First-principles data

We ran GFN1-xTB (tight binding) on CSi₇ (space group #38) (biaxially strained by +1.2% in the (100) plane) and found that its mean atomic volume is 19.4 Å^3/atom. We ran GFN1-xTB (tight binding) on ordered In₀.₄Al₀.₆As (space group #160) (biaxially strained by +2% in the (0001) plane) and found that its mean atomic volume is 24.1 Å^3/atom. When Hf3Zr3O2 (space group C2) (+1% biaxial strain in the (001) plane) is calculated with DFT (PBE), the mean atomic volume is 18.0 Å^3/atom. We ran SevenNet-0 (machine-learned potential) on Ni₂Ge (space group #194) and found that its mean atomic volume is 11.9 Å^3/atom. When NiCo₅Pd₂ (space group #156) (biaxially strained by -3% in the (0001) plane) is calculated with MACE-MPA-0 (machine-learned potential), the mean atomic volume is 11.8 Å^3/atom. We ran GFN1-xTB (tight binding) on In₂GaN₃ (space group #8) (uniaxially strained by +1.2% along [001]) and found that its mean atomic volume is 15.7 Å^3/atom. We ran PET-MAD-S 1.6+D3(BJ) (machine-learned potential) on Bi2Sb4Se2Te7 (space group Cm) (+1.5% biaxial strain in the (100) plane) and found that its mean atomic volume is 33.0 Å^3/atom. When rutile TaO₂ (space group #136) is calculated with CHGNet 0.3.0 (machine-learned potential), the mean atomic volume is 12.0 Å^3/atom. In the lab, TaO2 (I41/a) shows a volume of 11.31 Å³/atom (diffraction). When Pb2SSe (space group P4mm) is calculated with r2SCAN+rVV10, the mean atomic volume is 27.7 Å^3/atom. When anatase TiO2 (space group I41/amd) (-1% biaxial strain in the (001) plane) is calculated with r2SCAN+D3(BJ), the mean atomic volume is 11.3 Å^3/atom. Experiment gives unstrained TiO2 (I41/amd) a volume of 11.36 Å³/atom (diffraction). We ran PW91 on In₂NAs (space group #31) (biaxially strained by +2.4% in the (001) plane) and found that its mean atomic volume is 22.4 Å^3/atom. We ran rev-vdW-DF2 on InLiO (space group #12) (P = 4 GPa) and found that its mean atomic volume is 15.8 Å^3/atom.